DFT results

According to DD-RSH-CAM, alpha-SnSe in Pnma (+3.6% shear strain between [100] and [010]) has a computed lowest direct bandgap of 1.228 eV and a median of the optical transition energies of 3.217 eV. In the lab, unstrained SnSe (orthorhombic layered, Pnma) shows a smallest direct gap of 1.06 eV (single crystal, 300 K, spectroscopic ellipsometry).
At the hybrid DFT (HSE06) level, potassium tetratitanate in C2/m shows a computed electronic band gap of 4.9 eV. Measurements on it find a band gap of 3.54 eV (optical absorption edge).